Calculated properties

NiAuAl2 in P3m1 by rSCAN => N(E) within ~0.2 eV of EF 0.403 states/eV per atom, mean Fermi velocity ⟨vF⟩ 6.300 10⁵ m/s
HfSi2 in Cmcm, on the lattice of NbSi2 by r2SCAN+SOC => N(E) within ~0.2 eV of EF 0.186 states/eV per atom
TaPt in Pmma by optB86b-vdW (remark: doubtful: the average over energy may be far from the value at the Fermi level itself, and can even change the other way) => N(E) within ~0.2 eV of EF 0.828 states/eV per atom
ScAgSn2 in P4/mmm by DFT (LDA) => N(E) within ~0.2 eV of EF 0.509 states/eV per atom
MoAs2 in C2/m by r2SCAN+rVV10 => N(E) within ~0.2 eV of EF 0.329 states/eV per atom
ordered V2Ga0.5Al0.5N in P-6m2 by r2SCAN+SOC => N(E) within ~0.2 eV of EF 0.705 states/eV per atom
Pt6CdAg3 in Pm by DFT (LDA) => N(E) within ~0.2 eV of EF 0.651 states/eV per atom
ZrHfNbN3 in P3m1, -2.25% biaxial strain in the (0001) plane, other dimensions held by rev-vdW-DF2 => N(E) within ~0.2 eV of EF 0.333 states/eV per atom, E(ε) − E(0) 24.28 meV atom⁻¹, average of the two in-plane principal stresses (tension taken as positive) -15.76 GPa
Hf4N in Pm-3m, -0.75% uniaxial strain along [001] by DFT-HSE06 => N(E) within ~0.2 eV of EF 0.771 states/eV per atom, E(ε) − E(0) 0.548 meV atom⁻¹, stress along the uniaxial loading direction (positive for tension) -1.360 GPa
V3NbN4 in Pmm2 by DFT-PBEsol => N(E) within ~0.2 eV of EF 0.159 states/eV per atom
Ru6GeSi2 in P-62m, on the lattice of Pd6GeSi2 by HISS (remark: doubtful: the cell isn't fully relaxed) => N(E) within ~0.2 eV of EF 0.419 states/eV per atom, electron spin polarization in an energy window around EF -10.92 %, maximum local spin moment 1.534 Bohr magnetons
ordered SnSe0.5Te0.5 in Pmmn by DFT-r2SCAN => N(E) within ~0.2 eV of EF 0.127 states/eV per atom
Sr2Ir2InSi in P4mm by DFT-r2SCAN => N(E) within ~0.2 eV of EF 0.460 states/eV per atom, direction-averaged ωp 3.034 eV, unscreened plasma energy in the basal plane 3.043 eV, c-axis unscreened plasma energy 3.015 eV, ρ × λ (directional average) 23.28 10⁻¹⁶ Ω m², ab-plane ρ × λ 22.88 10⁻¹⁶ Ω m²
Ru2CuNi in P4mm, on the lattice of Ru2PtNi by MS1 => N(E) within ~0.2 eV of EF 1.121 states/eV per atom, mean Fermi velocity ⟨vF⟩ 3.371 10⁵ m/s
Ti4MgC2P in P-6m2 by DFT-PBEsol => N(E) within ~0.2 eV of EF 0.743 states/eV per atom, GH 41.42 GPa, E_Hill 112.0 GPa, elastic stiffness constant C11 242.1 GPa, elastic stiffness constant C12 87.63 GPa, elastic stiffness constant C13 62.33 GPa
CaSi2Al2 in P4/nmm, on the lattice of CaGa2Al2 by BEEF-vdW => N(E) within ~0.2 eV of EF 0.534 states/eV per atom
3R-TaS2 in R3m, -2% uniaxial strain along [0001] by LAK => N(E) within ~0.2 eV of EF 0.729 states/eV per atom, mean Fermi velocity ⟨vF⟩ 2.740 10⁵ m/s
Sc3C2 in P-3m1 by TM => N(E) within ~0.2 eV of EF 0.570 states/eV per atom
MgIrCuAl in F-43m by DFT-HSE06 => N(E) within ~0.2 eV of EF 0.283 states/eV per atom, mean Fermi velocity ⟨vF⟩ 10.08 10⁵ m/s, GH 52.81 GPa, E_Hill 141.3 GPa, elastic stiffness constant C11 174.9 GPa, elastic stiffness constant C12 130.7 GPa
Ta5In3 in Cmmm by optPBE-vdW => N(E) within ~0.2 eV of EF 0.589 states/eV per atom
Ti3MoRu2 in Cmmm by BEEF-vdW => N(E) within ~0.2 eV of EF 0.803 states/eV per atom
TiAsH in F-43m by TM => N(E) within ~0.2 eV of EF 0.694 states/eV per atom, mean Fermi velocity ⟨vF⟩ 2.275 10⁵ m/s
ScFeO3 in Amm2, on the lattice of TiFeO3 by DFT-PBEsol => N(E) within ~0.2 eV of EF 0.482 states/eV per atom, electron spin polarization in an energy window around EF -65.17 %, maximum local spin moment 3.120 Bohr magnetons; vs measured: unstrained ScFeO3 (R3c): ordered moment = 3.71 μB (for Fe, roughly, at 5 K)
Al in Fm-3m by DFT-HSE06 => N(E) within ~0.2 eV of EF 0.320 states/eV per atom, mean Fermi velocity ⟨vF⟩ 16.84 10⁵ m/s